[r²SCAN] Zn12CuHf3 in P4/mmm, no. 123: plasma frequency = 4.69 eV, rms Fermi velocity = 6.29 ×10⁵ m/s, resistivity times mean free path = 15.1 ×10⁻¹⁶ Ω m², lowest plasma frequency = 3.04 eV, highest plasma frequency = 5.33 eV, resistivity times mean free path along best axis = 12.0 ×10⁻¹⁶ Ω m²
[r2SCAN+SOC] K4CrO5 in I4: valence spin splitting = 2 meV, conduction spin splitting = 2 meV
[r²SCAN] PbCa2TeO6 in R3, no. 146: electron mass (in the ab plane) = 0.93 m_e, electron mass (along c) = 0.90 m_e
[r²SCAN] IrRhTi2 in P4/mmm, no. 123: shear modulus = 74.3 GPa, Young's modulus = 201 GPa, Poisson ratio = 0.35, density = 11 g/cm³, hydrostatic bulk modulus = 226 GPa, universal anisotropy index = 0.18
[r²SCAN] FeTi2Ge2 in C2/m, no. 12: mean Bader basin volume (Ti) = 11.3 Å³, mean Bader basin volume (Fe) = 13.4 Å³, mean Bader basin volume (Ge) = 19.9 Å³
[r²SCAN] PbCaBa2F8 in I4/mmm, no. 139: calculated band gap = 5.17 eV
[r²SCAN] MgCaSe2 in P4/mmm, no. 123: bulk modulus = 58 GPa
[r²SCAN] TiNi6Ge in P4/mmm: nearest neighbours (Ni–Ge) = 2.51 Å, nearest neighbours (Ni–Ni) = 2.51 Å, nearest neighbours (Ti–Ni) = 2.51 Å
[r²SCAN] Sn4AgSc2 in I4/mmm, no. 139: permittivity at 633 nm (ε1) = -5.8, permittivity at 633 nm (ε2) = 25
[r2SCAN+rVV10] K3AgNp2S6 in C2/m: nearest neighbours (Np–S) = 2.71 Å, nearest neighbours (Ag–S) = 2.84 Å, nearest neighbours (K–S) = 3.08 Å
[r2SCAN+rVV10 shifted to the HSE06 gap] InSbF4 in P21/c, no. 14: refractive index at long wavelengths = 1.89, electronic permittivity = 3.58, refractive index at 589 nm = 1.97, birefringence at long wavelengths = 0.109, birefringence at 589 nm = 0.143, Abbe number = 15
[r²SCAN] FePt2Ge in Fmmm, no. 69: sizes of spin moments (with spin-orbit coupling, Fe) = 2.99 μB
[r2SCAN+U] CrAgF4 in Cmmm, no. 65: calculated least direct gap = 2.30 eV
[r²SCAN] SrHfCu10 in Pmmm: states at the Fermi level per eV per atom of its element (Sr 4d) = 0.46, states at the Fermi level per eV per atom of its element (Hf 5d) = 1.50, states at the Fermi level per eV per atom of its element (Cu 3d) = 0.14
[r²SCAN] WCaBa2N4 in Pmmn, no. 59: volume = 19.4 Å³/atom; vs measured: WCaBa2N4 (Fddd): volume = 18.27 Å³/atom (293 K, diffraction)
[r²SCAN] α-AgSO4 in C2/c, no. 15: elastic constant (C46) = 2.7 GPa